Calculated properties

PBEsol+U predicts that ordered Ba3Mo0.5W0.5O6 (R-3) has an atomic volume of 18.0 Å^3/atom.
vdW-DF2 predicts that Sc2Ni2Si (Immm) has an atomic volume of 16.4 Å^3/atom.
TM gives VNi (P4/mmm) an atomic volume of 11.6 Å^3/atom.
r2SCAN meta-GGA predicts that Ge (R-3m) has an atomic volume of 19.2 Å^3/atom. As measured, Ge (Fd-3m) has a volume of 22.64 Å³/atom (298 K, diffraction).